Simulation summary

1. chalcopyrite CuBSe2, -3% biaxial strain in the (001) plane: DFT-HSE06 calculated VBM–CBM gap 2.68 eV
2. CoCrF6 [R-3]: vdW-DF-cx calculated VBM–CBM gap 0.00 eV
3. C14H4S12 [P-1]: r2SCAN+rVV10 calculated VBM–CBM gap 1.19 eV
4. Bi2FeCoO8 [Cmmm], +0.75% biaxial strain in the (100) plane: DFT-r2SCAN calculated VBM–CBM gap 0.00 eV
5. gallium tantalate [Cmmm]: DFT-HSE06 calculated VBM–CBM gap 3.70 eV [expt.: GaTaO4 (P2/c): band gap = 4.61 eV (powder, diffuse reflectance)]
6. C13H10N4O5 [C2]: optB86b-vdW calculated VBM–CBM gap 1.80 eV
7. PtCoGeSi [P4mm]: DFT-r2SCAN calculated VBM–CBM gap 0.00 eV
8. ordered Hg0.6Zn0.4S [I-4m2], +1% uniaxial strain along [001]: DFT-r2SCAN calculated VBM–CBM gap 0.60 eV
9. HfSn2PtS8 [P3m1]: GW (G0W0@HSE06) calculated VBM–CBM gap 1.71 eV
10. FeTeCl7 [P1]: HSE06+D3(BJ) calculated VBM–CBM gap 3.19 eV
11. CdC2N2S2 [C2/c], on the lattice of CaC2N2S2: DFT-HSE06 calculated VBM–CBM gap 2.71 eV
12. orthorhombic strontium stannate [Pnma], +1.8% shear strain between [001] and [010]: evGW0@r2SCAN calculated VBM–CBM gap 4.16 eV [expt.: unstrained SrSnO3 (Pnma): band gap = 4.16 eV]